Simulation summary

MACE-MPA-0 (machine-learned potential) predicts that CaZnAsBr (R3m) (remark: doubtful: it relaxed to a cell whose proportions differ from the given one's by over 8%) has a formation energy per atom of -0.65 eV per atom.
DFT-LDA predicts that GaSb (P4/mmm) (with the lattice vectors of AlSb) (remark: without LO-TO splitting) has a highest optical phonon frequency at Γ of 112 cm^-1. In the lab, GaSb (F-43m) shows a highest zone-centre phonon of 226 cm⁻¹ (by Raman scattering, on a bulk sample).
RPBE gives Sc2Se2Te (I-4m2) a V/N of 30.3 Å³/atom.
PET-MAD-S 1.6 (machine-learned potential) predicts that ordered CdS0.5Se0.5 (R-3m) has a V/N of 21.5 Å³/atom.
MACE-MPA-0 (machine-learned potential) predicts that Ba4Zr3SnO12 (Im-3m) has a lowest optical phonon frequency at Γ (imaginary shown as negative) of 62.36 cm^-1.
DFT (PBEsol) predicts that NbSi3C2Ge2 (P3m1) (under an applied pressure of 2 GPa) (remark: doubtful: the result may have an error that comes from the set-up or the analysis) has a longest Si–neighbour distance in the first coordination sphere of 2.603 Å.
r2SCAN meta-GGA predicts that FeSbO4 (F222) ((100) plane strained biaxially by +0.8%) has a maximum spin magnetic moment on a single atom of 3.843 μB, an E_strained − E_unstrained of 1.656 meV atom⁻¹ and an avg. in-plane stress (+ = tension) of 2.661 GPa.
DFT-LDA gives B2NAs (P-4m2) ((110) plane strained biaxially by +1%) an E_strained − E_unstrained of 2.556 meV atom⁻¹ and an avg. in-plane stress (+ = tension) of 4.572 GPa.